Calculated properties

When LaNi3Zn2 (Cmmm) is calculated with PBEsol, the ΔEf is -0.35 eV/atom.

When Ta2CO (P4/mmm) is calculated with PBEsol (remark: without LO-TO splitting), the highest phonon wavenumber at q = 0 (without LO–TO splitting) is 538 1/cm.

We ran r2SCAN on NbAl (Cmcm) and found that its N(E) within ~0.2 eV of EF is 0.301 states/eV per atom and its mean Fermi velocity ⟨vF⟩ is 4.949 10⁵ m/s.

We ran PBEsol on Cs2AgPBr6 (Fm-3m) and found that its νH is 0.315, its polycrystalline longitudinal elastic wave velocity vl is 3.133 km s⁻¹, its shear sound speed (polycrystalline) is 1.628 km s⁻¹ and its θD from the mean sound velocity is 174.0 K.

We ran PBEsol+D3(BJ) on Tl2In3P3S3 (Pm) (remark: doubtful: it includes the strain energy of another functional's geometry) and found that its excess enthalpy over a mechanical mixture of Pmm2 In5P3S3 and Pmm2 Tl5P3S3 is 5.298 meV atom⁻¹.

We ran PET-OMat-S (machine-learned potential) on dolomite CaMgC2O6 (R-3) and found that its volume per atom is 11.1 A^3/atom. Experimentally, it has a volume of 10.69 Å³/atom (diffraction).

We ran PBEsol on Ag2GaBO4 (I-4) (remark: doubtful) and found that its hole effective mass (harmonic mean over directions) is 2.936 m0.

When In3GaP2Sb2 (C2) is calculated with PBEsol, the G_VRH is 28.60 GPa, the VRH-averaged elastic modulus E is 73.33 GPa, the maximum zone-centre phonon frequency ω_max of the modelled cell is 332.1 1/cm, the excess enthalpy over a mechanical mixture of I-42d In2PSb and I-42d Ga2PSb is 6.733 meV atom⁻¹, the νH is 0.282 and the estimated Vickers hardness (empirical correlation) is 4.319 GPa.

We ran r2SCAN on AgCuIn2Te4 (I-4) (under 2 GPa) (remark: without LO-TO splitting) and found that its highest phonon wavenumber at q = 0 (without LO–TO splitting) is 182 1/cm.

We ran WC on HgPbSSe (P63mc) (remark: doubtful: it includes the strain energy of another functional's geometry) and found that its ΔEf is -0.19 eV/atom.

We ran BEEF-vdW on Sc6NiPd2Zn3 (Cmmm) and found that its N(E) within ~0.4 eV of EF is 0.783 states/eV per atom and its excess enthalpy over a mechanical mixture of P4/mmm Sc2PdZn and P4/mmm Sc2NiZn is 6.728 meV atom⁻¹.

We ran MACE-MPA-0 (machine-learned potential) on orthorhombic YInO3 and found that its volume per atom is 13.4 A^3/atom. Experiment gives YInO3 (P63cm) a volume of 13.86 Å³/atom (diffraction).

When Ta4W3 (I4/mmm) is calculated with MACE-MPA-0 (machine-learned potential) (remark: without LO-TO splitting), the highest phonon wavenumber at q = 0 (without LO–TO splitting) is 173 1/cm.

We ran HSEsol on AuCd-type MoIr and found that its lowest zone-center optical phonon frequency (negative if imaginary) is 39.79 1/cm.

We ran SevenNet-l3i5 (machine-learned potential) on SrCd2As2O8 (R-3) and found that its volume per atom is 13.6 A^3/atom.

When CdScSe2 (P4/mmm) is calculated with PBEsol, the product of resistivity and electron mean free path, averaged over directions is 14.80 10⁻¹⁶ Ω m², the bulk resistivity × MFP, basal plane is 13.56 10⁻¹⁶ Ω m², the (ρλ)_c is 18.10 10⁻¹⁶ Ω m² and the νH is 0.349.

When Ti4BO (P2/m) is calculated with PBEsol, the lowest zone-center optical phonon frequency (negative if imaginary) is 186.2 1/cm.

When LaLuNb2O8 (Cm) is calculated with r2SCAN+rVV10, the volume per atom is 13.2 A^3/atom.

When Si2Ge3C (Cm) is calculated with PBEsol, the lowest zone-center optical phonon frequency (negative if imaginary) is 67.63 1/cm.

When AgP2 (P21/c) is calculated with r2SCAN+rVV10+SOC (remark: doubtful: it includes the strain energy of another functional's geometry), the ΔEf is -0.04 eV/atom. Experiment gives AgP2 (P21/c) a formation enthalpy of -46.05 kJ/mol.

When BeAg2SnO4 (I-4) is calculated with HSE06, the calculated band gap Eg is 1.45 eV.

We ran r2SCAN on 2H-SiC (P63mc) (remark: without LO-TO splitting) and found that its highest phonon wavenumber at q = 0 (without LO–TO splitting) is 848 1/cm. Experimentally, SiC (3-layer polytype, F-43m) has a highest zone-centre phonon of 795 cm⁻¹ (Raman).

We ran r2SCAN on In2NAs (P-4m2) (-1.6% equibiaxial strain in (001)) and found that its volume per atom is 21.1 A^3/atom.

When K2SCl6 (Fm-3m) is calculated with HSE06, the calculated band gap Eg is 2.92 eV.